Simulation summary

* LaYSe3 (lanthanum yttrium selenide) [P3m1]: MACE-MPA-0 (machine-learned potential) incompressibility 53 GPa
* intermetallic WTa [Cmmm]: r2SCAN incompressibility 262 GPa
* A-type La2O3: PBE incompressibility 114 GPa [lab value: bulk modulus = 113 GPa (A-type hexagonal)]
* γ-CuI [F-43m]: PBE incompressibility 39 GPa [lab value: bulk modulus = 35.5 GPa]
* Pt [Fm-3m]: PBEsol incompressibility 290 GPa [lab value: bulk modulus = 276 GPa (fcc, 298 K, annealed)]
* BiSbSe2Te [R3m]: PBE+D3(BJ) incompressibility 40 GPa [lab value: BiSbSe2Te (alloy, R-3m): bulk modulus = 46.5 GPa (high-pressure X-ray diffraction)]
* ordered Si0.5Sn0.5 [P3m1]: PBEsol incompressibility 61 GPa
* ordered InP0.25As0.25Sb0.5 [P1]: PET-OMat-S (machine-learned potential) incompressibility 43 GPa
* Mg3SeTe2 [P3m1]: PET-OMAD-S+D3(BJ) (machine-learned potential) incompressibility 41 GPa
* hexagonal GaN: PBE incompressibility 172 GPa [lab value: bulk modulus = 207 GPa (wurtzite, single crystal, X-ray diffraction)]
* VZr2CN2 [P3m1]: PET-OMat-S (machine-learned potential) incompressibility 241 GPa
* YAlO3 [Imma]: PBEsol incompressibility 200 GPa [lab value: YAlO3 (Pnma): bulk modulus = 192 GPa (isothermal equation of state from diffraction to 8.8 GPa)]
* LiInTe2 (lithium indium telluride) [P3m1]: PBEsol incompressibility 24 GPa
* ordered TiTaSi1.5Ge0.5 [Pmm2]: MACE-MPA-0 (machine-learned potential) incompressibility 136 GPa
* ordered Ga0.5Al0.5P0.5Sb0.5 [P3m1]: MACE-MPA-0 (machine-learned potential) incompressibility 64 GPa
* Cu2ScGaO4 (copper scandium gallium oxide) [P-3m1]: SevenNet-l3i5 (machine-learned potential) incompressibility 145 GPa
* Zn4GeSiO8 [I-4]: SevenNet-0 (machine-learned potential) incompressibility 122 GPa
* CdZn6Se2Te5 [R3m]: Stillinger-Weber (force field) incompressibility 60 GPa
* Cu3Au-type Pt3Sn: MACE-MPA-0 (machine-learned potential) incompressibility 205 GPa
* TaN [P-6m2]: LDA incompressibility 382 GPa [lab value: bulk modulus = 369 GPa (powder, synchrotron XRD in a diamond anvil cell to 41 GPa)]
* ScCu2AlO4 (scandium copper aluminum oxide) [P-3m1]: r2SCAN incompressibility 164 GPa
* MoSSe [P-3m1]: rev-vdW-DF2 incompressibility 53 GPa
* Ga5InSb6 [P3m1]: PET-MAD-S 1.6 (machine-learned potential) incompressibility 47 GPa
* WSiC2 [P6_3mc]: PBEsol incompressibility 235 GPa